Within optB88-vdW//rev-vdW-DF2, the reaction Rh(acac)(CO)2* → Rh(CO)2* + acac* on Rh(111) precovered with 3.8 NH per nm² (1.57 nm² cell, acac: acetylacetonate) (remark: the same calculation in rev-vdW-DF2 missed its lab check on clean surfaces' barriers) is found to have an E_a from the adsorbed reactant of 0.99 eV, a transition-state level on the energy profile, with the gas-phase reactant as zero of -1.92 eV and a transition-state energy relative to that on the clean surface, both referenced to the gas phase of 0.37 eV.

Within PBEsol ΔSCF on r2SCAN geometries, an O atom (bonded to 2 Hf at 1.98 to 2.00 Å and 1 La at 2.21 Å; bonded to the added La; 2.4 Å into the monoclinic HfO2(010) from the electrode's outer plane) at La on Ti's site (0.5 Å outside the electrode's outer plane) in a stack of m-HfO2(010) with TiN(001) top and bottom electrodes and 3.7 additional O atoms per nm² (remark: atoms' shifts narrowly missed their lab check; one small model of the interface; the shift's zero is unsure by a few tenths of an eV) is found to have an O 1s CLS vs. the average BE 3–5.5 Å from the metal in defect-free m-HfO2(010) of -0.44 eV, an initial-state part of the O 1s XPS chemical shift, measured from the mean line position 3–5.5 Å away from the metal in (010)-oriented monoclinic HfO2 with the defect absent of -0.37 eV and a final-state contribution to the O 1s core-level shift relative to the average line 3 to 5.5 Å from the metal in defect-free monoclinic HfO2(010) of -0.07 eV.

m-phase HfO2 (P21/c) containing yttrium at 12.5% and niobium at 12.5% of all cations (cell and ions relaxed to zero stress, single Hf24Y4Nb4O64 SQS cell) was studied in DFT-HSE06 (remark: not checked against measurements), where its smallest of the three pseudocubic lattice parameters equals 5.144 Å, its intermediate pseudocubic lattice parameter equals 5.190 Å and its longest pseudocubic lattice parameter equals 5.325 Å.

the electron-attachment-induced fragmentation of vapor-phase CdCl2 into CdCl⁻ and neutral Cl was studied in PBE0-D3(BJ)//ωB97X-D3(BJ) (remark: not checked against measurements), where its reaction threshold energy from thermochemistry at 0 K equals 1.60 eV.

Within DFT-PBEsol, monoclinic O2Zr is found to have a unit-cell parameter a of 5.128 Å, a lattice parameter b of 5.215 Å, a unit-cell parameter c of 5.293 Å and a unit-cell angle β of 99.557 deg. Measurements on it find a = 5.148, b = 5.203, c = 5.316 Å (on the paper's own axes).

Within B2GP-PLYP-D3(BJ)//ωB97X-D3(BJ), the gas-phase dissociation HfCl4(NH3) → HfCl3(NH3) + Cl (remark: not checked against measurements) is found to have a D_0 of 5.23 eV.

Within RPBE ΔSCF on r2SCAN+rVV10 geometries, a W atom (in Cl4W; bonded to 4 Cl, and to Ni and Al of the surface) of reacted WCl6 (split into Cl4W (on Al and Ni) and 2 × Cl (on Al and Ni)) on bare NiAl (110) substrate (adsorption density 1.08 nm⁻²) (remark: not checked against measurements; other products may be lower; less sure for a transition metal in a compound) is found to have a XPS chemical shift of W 4f7/2 vs. W bonded to 6 Cl in WCl6(g) (adsorbate-free surface work function added) of -6.12 eV.

Within DFT-HSE06, scandium-doped Hf0.5Zr0.5O2 in the polar Pca2_1 phase, Sc on 12.5% of cation sites with compensating V_O on 3.12% of O sites (zero external stress, one Hf14Zr14Sc4O62 SQS supercell, one domain, index 1 for the long axis and 3 for the polar axis, pointing along P relative to fluorite) (remark: not checked against measurements) is found to have a piezoelectric coefficient e31 of -0.39 C/m2, a piezoelectric coefficient e32 of -1.18 C/m2, a piezoelectric coefficient e15 of -0.04 C/m2 and a piezoelectric coefficient e24 of 0.62 C/m2.

Cadmium as a solute on the (111) face of Ni [No. 225] (cadmium adatom in a threefold fcc hollow of the terrace, coverage of one atom per 7.3 Å of step, on unreconstructed vicinal (332) with terraces of width 11.3 Å and close-packed B steps exposing triangular microfacets) was studied in DFT-PBEsol, where its height h above the ideal (unrelaxed) terrace equals 2.12 Å and its closest Cd-Ni contact equals 2.58 Å.

Within DFT-r2SCAN, Sc incorporated on the Si sublattice in 4H-CSi [No. 186] (ground-state configuration in each charge state) (remark: not checked against measurements) is found to have a relaxation volume in charge state 0 of 9.3 Å³, a formation energy sensitivity to equibiaxial tensile strain in the (001) plane for the defect with charge 0, ∂E_form/∂ε of -279 meV/%, a strain sensitivity of the defect formation energy under [100] uniaxial tensile stress, signed minimum over orientations (q = 0) of -120 meV/% and a maximum ∂E_form/∂ε over orientations, uniaxial tension along [100] with lateral relaxation, charge state 0 of -107 meV/%.

Within ωB97M-V//PBE0-D3(BJ), gaseous Cr(CO)5(NMe3) is found to have a ground-state multiplicity of 1.

Within r2SCAN+rVV10, Zn-Zr co-doped wurtzite AlN with 16.7% Zn and 16.7% Zr on the cation sites (cell and ions relaxed to zero stress, single Al32Zn8Zr8N48 SQS cell) is found to have a mass density ρ of 4.245 g cm⁻³, an effective polar phonon frequency perpendicular to c of 582 cm^-1 and an effective polar phonon frequency parallel to c of 468 cm^-1.

Within r2SCAN+rVV10//rev-vdW-DF2, *MoOF → *MoF + *O on Mo(110) predosed with oxygen to 6.2 atoms nm⁻² (slab cell with a surface area of 1.12 nm²) (remark: the same calculation in rev-vdW-DF2 missed its lab check on clean surfaces' barriers; the layer rearranges into a higher form than its reference, and a lower one may exist) is found to have an E_a from the adsorbed reactant of 0.67 eV and a transition-state energy relative to that on the clean surface, both referenced to the gas phase of 0.86 eV.

an isolated neutral Ar–Cd atom pair (pair energy minus the sum of the isolated-atom energies, lowest state found) was studied in scalar-relativistic ωB97M-V (remark: not checked against measurements), where its two-body interaction energy at 0.7 Å separation equals 544.7 eV, its two-body interaction energy at 0.8 Å separation equals 326.2 eV, its two-body interaction energy at 0.9 Å separation equals 203.4 eV, its two-body interaction energy at 1 Å separation equals 132.5 eV, its two-body interaction energy at 1.1 Å separation equals 89.14 eV and its two-body interaction energy at 1.2 Å separation equals 61.16 eV.

Within DFT-r2SCAN, an O atom (bonded to 4 In; 3.69 Å from the defect) at interstitial H (charge -1; as a hydroxyl; nearest metals In at 2.8 Å, In at 2.8 Å, In at 2.9 Å, In at 3.0 Å and In at 3.1 Å) in a-In–Ga–Zn–O with cation ratio In:Ga:Zn = 2:1:1 (remark: not checked against measurements; a learned potential made the glass; it may ionize in a larger cell; metals trap two of the electrons, and in HSE06 such forms are almost never as stable as charge +1; includes a lasting rearrangement of the glass; without the cell's charged background, about 0.2 eV higher per unit of positive charge; with the core hole its sign may differ) is found to have an O 1s binding energy shift in the initial-state approximation, relative to the O mean in the pristine film of -0.05 eV and an O 1s binding energy shift in the initial-state approximation, relative to the same atom without the defect of -0.47 eV.

Within transition-state theory on HSE06-D3(BJ)//r2SCAN+rVV10, the reaction O-H* + Hf(NMe2)4 → O-Hf(NMe2)3* + HNMe2 (Hf(NMe2)4 = tetrakis(dimethylamido)hafnium) at a full inhibitor layer of butyltrihydroxysilane (bound by Si(nBu)(OH)3 + H* → SiC4H11O2* + H2O; 2.8 per nm²), less one molecule per cell, on amorphous SiO2 with 4.1 OH per nm² (1.45 nm² cell, gas at 10 Pa) (remark: not checked against measurements; one patch of a glass that a learned potential made; the slab has a lower form; with estimated vibrations) is found to have an E_a,des of the gaseous product at 250 °C (Arrhenius) of 0.51 eV and a lg(k_des/s⁻¹) for gaseous product desorption, T = 250 °C of 11.9.